Simulation summary

Ga₂InN₃ (I4̄m2), uniaxially strained by -1.5% along [001] by r²SCAN => V/N 12.7 A^3/atom
SbOF (Pna2₁) by r²SCAN+D3(BJ) => V/N 16.9 A^3/atom [observed: SbOF (Pnma): volume = 16.62 Å³/atom (diffraction)]
Zr₃S₂Se₄ (P3̄m1) by TM (remark: doubtful: it includes the strain energy of another functional's geometry) => E_f -1.49 eV per atom
Ti2AlN (P63/mmc), -0.5% biaxial strain in the (0001) plane by r²SCAN (remark: without LO-TO splitting) => ω_max(Γ) 607 cm-1